cubic perovskite AlBiO3 in Pm-3m, at 10 GPa
functional: HSE06+D3(BJ)
computed VBM–CBM gap: 2.92 eV

H4NF in P63mc
functional: r²SCAN
εs: 4.1

Rh₁₁PdNi₂B₆ in Cm, monoclinic
functional: GGA-PBE
highest spin magnetic moment among all atomic sites: 0.000 Bohr magnetons

SbIn₂Bi₃ in P6̄m2, hexagonal, (101̄0)-plane biaxial strain: +3%, cell clamped out of plane
functional: GGA-PBE
remark: doubtful: the k-mesh, or the interpolation on it, may be too coarse
density of states N(E) averaged over approximately EF ± 0.2 eV: 0.658 states/eV per atom

Hf₂ZrMoN₄ in P3m1, trigonal, +2.4% shear, axes [11̄00] and [0001]
functional: GGA-PBEsol
average nearest-neighbor distance ⟨dNN⟩: 2.215 angstrom
min. Zr–1NN distance: 2.296 angstrom
longest Zr–neighbour distance in the first coordination sphere: 2.363 angstrom

SrO in P4/nmm
functional: r2SCAN+D3(BJ)
average electron effective mass: 0.42 mₑ
experiment: SrO (Fm-3m): electron mass 0.77 m_e (polaron, Hall mobility)

NiBr₂ (nickel bromide) in R3̄m, rhombohedral, at 3 GPa
functional: DFT-LDA
computed VBM–CBM gap: 0.00 eV
experiment: NiBr2 (R-3m) at ambient pressure: band gap 3.5 eV (single crystal, 100 K, photoconductivity)

ZrTiO4 in Pnc2
functional: GGA-PBEsol
lattice constant a: 5.004 angstrom
lattice constant b: 4.810 angstrom
lattice parameter c: 5.594 angstrom
ρ_calc: 5.009 g cm⁻³
average nearest-neighbor distance ⟨dNN⟩: 1.908 angstrom
experiment: ZrTiO4 (orthorhombic, Pbcn): density 5.06 g/cm³

MoSSe in P6̄m2, hexagonal, +2.25% shear, axes [112̄0] and [11̄00]
functional: GFN1-xTB (tight binding)
computed direct band gap: 0.567 eV

KMn₂F₅ in Imma, orthorhombic
functional: PBE+U
formation energy per atom: -2.87 eV per atom

InAl₃C₃ in P6̄m2, hexagonal
functional: GGA-PBEsol
lattice constant a: 3.404 angstrom
lattice parameter c: 9.433 angstrom
ρ_calc: 4.067 g cm⁻³
average nearest-neighbor distance ⟨dNN⟩: 2.018 angstrom
min. Al–1NN distance: 1.965 angstrom
longest Al–neighbour distance in the first coordination sphere: 2.129 angstrom

BaTeF₆ in Fdd2, orthorhombic, +2% [010] uniaxial strain, lateral dimensions fixed
functional: HSE06@PBE
computed VBM–CBM gap: 7.19 eV

ordered Ba₀.₅Ca₀.₅HfO₃ in P4/mmm, tetragonal, at 10 GPa
functional: r²SCAN
remark: doubtful
direction-averaged hole mass mh (harmonic mean): 1.238 mₑ

Tl₂AgInCl₆ in P3̄m1, trigonal
functional: MACE-MPA-0 (machine-learned potential)
wavenumber of the lowest-lying optical phonon at the Brillouin zone centre (negative if imaginary): -47.09 cm⁻¹

ScTaO₄ (scandium tantalate) in C2/c, monoclinic
functional: r2SCAN+D3(BJ)
computed direct band gap: 4.430 eV

cubic LaAlO3 in Pm-3m, -3% uniaxial strain along [110]
functional: GGA-PBE
V/N: 10.9 Å3/atom
experiment: unstrained LaAlO3 (Pm-3m): volume 11.11 Å³/atom (diffraction)